Computed values

compound; symmetry; system; theory; volume [Å³ per atom]; experimental value
Fe₃Co; Cmmm; +0.8% uniaxial strain along [100]; MACE-MPA-0 (machine-learned potential); 11.8; -
CsRbSnClI₅; Imm2; -; PET-MAD-S 1.6 (machine-learned potential); 42.5; -
Cs₂Mn₂O₃; P2₁/c; -; PBE+U; 19.3; -
TiMoN; I4₁md; -; PET-MAD-S 1.6 (machine-learned potential); 12.1; -
KLaZr₂O₆; Pmm2; -; DFT (PBEsol); 14.0; -
ZrSiO4; P-3m1; -; DFT (PBEsol); 22.5; ZrSiO4 (I41/amd): volume 10.95 Å³/atom (diffraction)
Ge₃Si; Cm; +3% biaxial strain in the (001) plane; GFN1-xTB (tight binding); 24.6; -
ScPb₂TaO₆; Pmm2; -; MACE-MPA-0 (machine-learned potential); 14.2; -